First-principles data

Mo15Sn2Se19 in R-3c, -1% biaxial strain in the (0001) plane; PET-MAD-S 1.6 (machine-learned potential); average volume per atom 22.2 A^3/atom
monoclinic In2Al2Ga2Te5Se in Cm, #8, +4.5% strain along [010], no Poisson relaxation; HSE06+D3; ⟨dNN⟩ 2.621 angstrom; distance from gallium to the closest atom in its first coordination shell 2.427 angstrom; longest Ga–neighbour distance in the first coordination sphere 2.727 angstrom
TiHfCN in P4/mmm; DFT (LDA); density of electronic states g(E) within roughly 0.2 eV on either side of the Fermi level 0.279 states/eV per atom; mean carrier speed at the Fermi energy 6.952 10⁵ m/s
monoclinic C2MgN2Se2 in P21/c, #14; r2SCAN+D3(BJ)-ATM; hole effective mass mh* harmonically averaged over directions 1.424 mₑ
rhombohedral In6WO12 in R-3, #148; DFT-PBEsol; average volume per atom 12.4 A^3/atom [measured: volume 12.19 Å³/atom (diffraction)]
stannite-type Cu2ZnGeSe4, under biaxial strain of +2.25% in the (110) plane; DFT-r2SCAN; energy difference ΔE with respect to the unstrained lattice 8.359 meV atom⁻¹; mean biaxial stress (tension positive) 2.683 GPa
cubic ZnIn2 in Fm-3m, #225; PET-OMat-S (machine-learned potential); speed of sound (longitudinal, polycrystalline) 2.601 km s⁻¹; aggregate shear-wave velocity VS 0.961 km s⁻¹; elastic-constant Debye temperature TD 111.5 K
Nb2Co4Si3 in P-3m1, on the lattice of Nb2Co4Al3; DFT-HSE06; calculated VBM–CBM gap 0.00 eV
monoclinic Pb2CdZnSe4 in Pm, #6, under 2 GPa; DFT-PBEsol; average volume per atom 28.5 A^3/atom
monoclinic HgSbAs in C2/m, #12; SevenNet-0 (machine-learned potential) (remark: doubtful: it includes the strain energy of another functional's geometry); energy per atom referenced to the R3m structure 27.58 meV atom⁻¹
hexagonal Ca3Ta2O3S4 in P63, #173; DFT-r2SCAN; density of electronic states g(E) within roughly 0.4 eV on either side of the Fermi level 0.252 states/eV per atom
cubic PdSe2 in Pa-3, #205, under 4 GPa; PET-OMAD-S (machine-learned potential); average volume per atom 18.6 A^3/atom [measured: PdSe2 (Pbca) at ambient pressure: volume 21.20 Å³/atom (diffraction)]